| crystal | symmetry | system | method | remark | result | experiment |
|---|---|---|---|---|---|---|
| wurtzite indium(III) phosphide | - | - | PBE+D3(BJ) | - | atomic volume 26 Å^3/atom | InP (F-43m): volume = 25.27 Å³/atom (diffraction) |
| GeSc2Te4 | I-4m2 | - | PET-MAD-S 1.6 (machine-learned potential) | without LO-TO splitting | top zone-centre optical mode 219 cm⁻¹ | - |
| AsMnSbV | P3m1 | - | DFT-PBEsol | - | unit-cell parameter a 3.634 Å; c 5.949 Å; density 7.383 g/cm³; average nearest-neighbor distance ⟨dNN⟩ 2.517 Å | - |
| PtSe8SnZr2 | - | freestanding sheet, -1.6% uniaxial strain along a shortest lattice vector | GFN1-xTB (tight binding) | doubtful: the gap is so narrow that the bands may be crossed or inverted | calculated smallest direct gap 0.106 eV | - |
| IrCoGe | P63/mmc | - | MACE-MPA-0 (machine-learned potential) | - | atomic volume 13 Å^3/atom | - |
| C2HfP3Zr4 | R-3m | - | DFT-PBE | - | atomic volume 16 Å^3/atom | - |
| Sc6InN7 | C2/m | - | r²SCAN+rVV10 | - | atomic volume 11 Å^3/atom | - |
| ordered Cd0.5Zn0.5S | P3m1 | -3.6% uniaxial strain along [1-100] | Stillinger-Weber (force field) | - | atomic volume 22 Å^3/atom | - |
| MoSb | P63/mmc | - | DFT (LDA) | - | near-Fermi-level density of states (DOS, window half-width ≈ 0.2 eV) 0.666 states/eV per atom; average electron speed at the Fermi level 4.006 10⁵ m/s | - |
| Li2O2Pd | Immm | - | DFT-PBE | - | frequency of the lowest Γ-point optical mode (negative values denote imaginary frequencies) 209.8 cm⁻¹; one-third of the trace of the high-frequency dielectric tensor 5.394; zero-frequency electronic refractive index (directional average) 2.322 | - |
| Hf2KO6Sc | I-42m | - | DFT-r2SCAN | - | calculated smallest direct gap 3.715 eV | - |
| YScGa2O6 | P-3m1 | -3% biaxial strain in the (10-10) plane | DFT-r2SCAN | - | c 11.35 Å; density 5.382 g/cm³; average nearest-neighbor distance ⟨dNN⟩ 1.951 Å; d_min(Ga–first shell) 1.873 Å; longest Ga bond length in the first coordination shell 1.991 Å; out-of-plane strain ε⊥ for the (10-10) orientation 3.179 % | - |
| Cu3Ni | R-3m | - | DFT-PBEsol | - | atomic volume 11 Å^3/atom | - |
| α-germanium monotelluride | R3m | +1.6% biaxial strain in the (0001) plane, other dimensions held | DFT-PBEsol | without LO-TO splitting | top zone-centre optical mode 121 cm⁻¹ | unstrained GeTe (rhombohedral ferroelectric, R3m): highest zone-centre phonon = 127 cm⁻¹ (Raman scattering) |
| CoFe3Ni5Pt3 | Pmm2 | +1% biaxial strain in the (001) plane | PW91 | - | near-Fermi-level density of states (DOS, window half-width ≈ 0.4 eV) 0.862 states/eV per atom; degree of spin polarisation around EF -49.85 %; highest spin magnetic moment among all atomic sites 2.973 μB | - |
| α-yttrium trialuminide | - | - | DFT-PBEsol | - | unit-cell parameter a 6.231 Å; c 4.566 Å; density 3.674 g/cm³; average nearest-neighbor distance ⟨dNN⟩ 2.830 Å; d_min(Al–first shell) 2.761 Å; longest Al bond length in the first coordination shell 3.470 Å | a = 6.276, c = 4.582 Å; YAl3 (phase not stated): density = 3.613 g/cm³ (X-ray density) |